compound  space group  system  observed  functional  remark  result
Al6Ge5  R-3c  Pb at the Ge position (6-fold site), site fraction 1/20  -  TASK  -  calculated largest energy gap near the Fermi level 0.857 eV; calculated highest occupied to lowest unoccupied eigenvalue gap 0.857 eV
Cu2ZnI4  P-42m  neutral Cu interstitial, 28-atom host supercell  Cu2ZnI4 (I-42m): band gap 3.1 eV (film, optical absorption)  DFT-PBEsol  -  calculated largest energy gap near the Fermi level 0.913 eV; calculated highest occupied to lowest unoccupied eigenvalue gap 0.000 eV
stannic sulfide  I4_1/amd  -  SnS2 (phase not stated): band gap 2.18 eV (bulk)  DFT-r2SCAN  -  calculated largest energy gap near the Fermi level 1.465 eV; calculated highest occupied to lowest unoccupied eigenvalue gap 1.465 eV
M-type yttrium orthotantalate  -  Ce at the Y position, site fraction 1/4  undoped YTaO4 (C2/c): optical gap 5.0 eV (single crystal, absorption edge from Tauc plots of polarized transmittance)  DFT-HSE06  -  calculated largest energy gap near the Fermi level 3.103 eV; calculated highest occupied to lowest unoccupied eigenvalue gap 2.311 eV; M_tot per cell 1 Bohr magnetons; maximum local spin moment 0.963 Bohr magnetons
CdZnS2  Pmm2  Se at the S position (next to 4 Cd), site fraction 1/12  -  DFT-HSE06  -  calculated largest energy gap near the Fermi level 2.332 eV; calculated highest occupied to lowest unoccupied eigenvalue gap 2.332 eV
K2PbCr2O8  R-3m  neutral Pb interstitial, 26-atom host supercell  -  DD-r2SCANH  doubtful  calculated largest energy gap near the Fermi level 1.804 eV
In4GaN5  Imm2  neutral vacant N site (next to 4 In), 30-atom host supercell  Ga0.2In0.8N (alloy, P63mc): band gap 0.98 eV (film, 10 K, photoluminescence)  GAM  -  calculated largest energy gap near the Fermi level 1.082 eV; calculated highest occupied to lowest unoccupied eigenvalue gap 0.000 eV
orthorhombic calcium titanium trioxide  Pnma  Ba at the Ca position, site fraction 1/8  undoped CaTiO3 (Pnma): band gap 3.5 eV (approximate value)  SCAN0  -  calculated largest energy gap near the Fermi level 4.923 eV; calculated highest occupied to lowest unoccupied eigenvalue gap 4.923 eV
Na10Pd5S9O  P1  large pair separation  -  HSE12  -  calculated largest energy gap near the Fermi level 2.492 eV; calculated highest occupied to lowest unoccupied eigenvalue gap 2.492 eV
NaHgBiF6  P3  neutral H interstitial, 27-atom host supercell  -  LC-ωPBE  doubtful  calculated largest energy gap near the Fermi level 6.542 eV
gamma-indium(II) selenide  -  Au at the In position (site 2 of 2), Au doping level: 12.5%  undoped InSe (γ, R3m): band gap 1.25 eV (single crystal, 298 K, PL peak energy, exfoliated multilayer flake about 20 nm thick, photoluminescence)  DFT-HSE06  doubtful  calculated largest energy gap near the Fermi level 0.485 eV
SnSi15  Pmm2  As at the Si position (site 2 of 11), site fraction 1/30  -  r2SCAN+SOC  -  calculated largest energy gap near the Fermi level 0.266 eV; calculated highest occupied to lowest unoccupied eigenvalue gap 0.000 eV